Crystal & Space group & lab value & Method & Remark & Result \\
\hline
orthorhombic CsCdI$_3$ & Pnma, no. 62 & - & r²SCAN+rVV10 & the crystal is unstable & reaction energy for loss of iodine as a solid 0.93 eV per atom \\
monoclinic ZnAl$_2$Se$_4$ & Pm, no. 6 & ZnAl2Se4 (I-4): band gap 3.52 eV (at 13 K, by optical spectroscopy, on a single crystal); ZnAl2Se4 (chalcopyrite type, I-4): density 4.37 g/cm³ & HSEsol & - & calculated minimum direct band gap 2.09 eV; theoretical density 4.37 g cm⁻³ \\
orthorhombic NbSbO$_4$F$_2$ & I2$_1$2$_1$2$_1$, no. 24 & - & r²SCAN & - & theoretical density 3.63 g cm⁻³; energy of cohesion 5.14 eV per atom \\
monoclinic RuPS & P2$_1$/c, no. 14 & - & r²SCAN+rVV10 & - & magnetization M 0.00 μB per atom \\
trigonal Mg$_2$MnAs$_2$ & P$\bar{3}$m1, no. 164 & - & r²SCAN & - & theoretical density 4.06 g cm⁻³; energy of cohesion 3.04 eV per atom \\
RbICl & P-1 & - & GGA-PBE & - & theoretical density 2.11 g cm⁻³; energy of cohesion 2.46 eV per atom \\
LiFeNi2Sb2 & I-42d & - & r²SCAN & - & magnetization M 0.52 μB per atom \\
orthorhombic MgMnSe$_2$ & Pna2$_1$, no. 33 & - & r²SCAN+rVV10 & - & theoretical density 3.88 g cm⁻³; formation energy with respect to competing phases 28 meV/atom; energy of cohesion 3.84 eV per atom \\
AuOs3O9 & P6/mmm & - & r²SCAN & - & volume 13.1 A^3/atom \\
NiSiF₆ & R3̄ & - & GGA-PBE & - & magnetization M 0.00 μB per atom \\
orthorhombic SiC & Pbam, no. 55 & SiC (3C, F-43m): smallest direct gap 6.0 eV (298 K) & GGA-PBE & - & calculated minimum direct band gap 2.77 eV \\
orthorhombic RbGd$_2$CuSe$_4$ & Cmcm, no. 63 & - & GGA-PBE & - & site magnetic moment (max.) 6.87 μB; μ$_{0M}$ 0.00 T; energy of the lowest non-ferromagnetic order relative to the ferromagnetic state -8 meV per magnetic atom \\